DFT results

In experiments on ZnTe (F-43m), the volume is 28.22 Å³/atom (diffraction). When ZnTe (P6_422, #181) is calculated with DFT (PBEsol), the average volume per atom is 25.1 Å³/atom.
We ran DFT-LDA on Li5HF4 (R-3m, #166) and found that its average volume per atom is 7.6 Å³/atom.
When Mg4TiSnO8 (P-1, #2) (-0.5% biaxial strain in the (001) plane) is calculated with rigid-ion Morse (force field), the ΔE vs. the undeformed cell is 0.468 meV per atom and the mean in-plane stress (negative in compression) is -1.213 GPa.
We ran MS2 on W5Mo7 (P2/m) (-1% biaxial strain in the (001) plane) (remark: doubtful) and found that its D(E) averaged from about 0.4 eV below to about 0.4 eV above EF is 0.527 states/eV per atom.
When TaSn2 (P6_222, #180) is calculated with r2SCAN meta-GGA, the theoretical energy band gap is 0.00 eV.
When Y2Pt2In (P4/mbm, #127) is calculated with HSE12s+SOC, the theoretical energy band gap is 0.00 eV.
We ran r²SCAN+rVV10 on Re4S2Te3Se3 (Pm, #6) and found that its formation enthalpy is -0.19 eV per atom.
When In2Ga2PAs3 (Cmm2, #35) is calculated with HSE03, the theoretical energy band gap is 0.73 eV.
When NdPd2Sn2 (I4/mmm, #139) (-3% uniaxial strain along [100], other dimensions held) is calculated with PBEsol+SOC, the max. atomic spin moment ms is 3.127 μB and the maximum absolute m_orb over all atomic sites is 2.318 μB.
We ran DFT-LDA on Fe3PtSi4 (R3, #146) and found that its net spin moment is 0.24 Bohr magnetons per atom.
We ran DFT (PBEsol) on Hf2ZrTaO8 (Pmm2, #25) and found that its formation enthalpy is -3.15 eV per atom.
As measured, unstrained BaGe4O9 (P321) has a refractive index of 1.797 (at 589 nm, in the basal plane, polarizing microscope). We ran DFT (PBEsol) on BaGe4O9 (P321) (+1.6% biaxial strain in the (11-20) plane, other dimensions held) and found that its lowest zone-centre optic mode frequency (negative when imaginary) is 43.57 cm-1, its average ε∞ is 3.528 and its isotropically averaged refractive index n(λ → ∞) is 1.878.